GaN; AM05; hole conductivity effective mass (directional harmonic mean): 0.391 mₑ; vs expt.: hole mass = 0.8 m_e (wurtzite)
α-LiBO2; BLYP (remark: doubtful: it includes the strain energy of another functional's geometry); E_f: -2.5 eV/atom; vs expt.: formation enthalpy = -1032.2 kJ/mol, or -2.6745 eV/atom (298.15 K)
HfTi5C2N2 (C2, no. 5); WC; D(E) averaged from about 0.2 eV below to about 0.2 eV above E_F: 0.768 states/eV per atom
tetragonal MoO2, at 5 GPa, started as Pnnm; PET-OMat-S (machine-learned potential); mean atomic volume: 12 Å³ per atom; vs expt.: MoO2 (P42/mnm) at ambient pressure: volume = 11.02 Å³/atom (diffraction)
ZrTi5N6 (C2/m, no. 12), -2% biaxial strain in the (001) plane; DFT-PBE; mean atomic volume: 10 Å³ per atom
Na3LiCl3I (R3m, no. 160), +2% biaxial strain in the (0001) plane, other dimensions held; DFT (LDA); strain energy: 3.576 meV per atom; mean in-plane stress σ_∥ (positive = tensile): 1.249 GPa
Zr5C2N3 (R-3m, no. 166), +3% biaxial strain in the (0001) plane; PET-OMAD-S (machine-learned potential); strain energy: 27.54 meV per atom; mean in-plane stress σ_∥ (positive = tensile): 11.48 GPa
GaTe, two-dimensional crystal, +1.5% uniaxial strain in its plane, at right angles to a shortest lattice vector; WC; E_vac − E_CBM: 4.0 eV
ordered Al0.5Sc0.5N (C2/m, no. 12); DFT-PBE; E_f: -1.7 eV/atom
BaPbSn2O6 (Pmm2, no. 25); MACE-MPA-0+D3(BJ) (machine-learned potential); K_0: 128 GPa
Cd2SbI (R-3m, no. 166), on the lattice of Cd2AsI; DFT-PBE; D(E) averaged from about 0.2 eV below to about 0.2 eV above E_F: 0.293 states/eV per atom; average electron speed at the Fermi level: 7.749 10⁵ m/s
YLuTa2O8 (C2, no. 5), +2% uniaxial strain along [010]; PBE0@PBE; calculated bandgap energy: 6.7 eV
FeCo3Si2O8 (Imma, no. 74); PBE+U; largest local spin magnetic moment μ_spin: 3.740 μB
Hf2VTiSi4 (Pm, no. 6); SevenNet-0 (machine-learned potential) (remark: without LO-TO splitting); ω_max(Γ): 428 cm^-1
hexagonal NiSe (P63/mmc, no. 194), +1% biaxial strain in the (11-20) plane; vdW-DF-cx; D(E) averaged from about 0.2 eV below to about 0.2 eV above E_F: 0.674 states/eV per atom; strain energy: 1.161 meV per atom; mean in-plane stress σ_∥ (positive = tensile): 1.152 GPa
GaAl2P3 (P3m1, no. 156), on the lattice of GaAl2As3; PBE0@PBE; calculated direct gap E_g,dir: 2.680 eV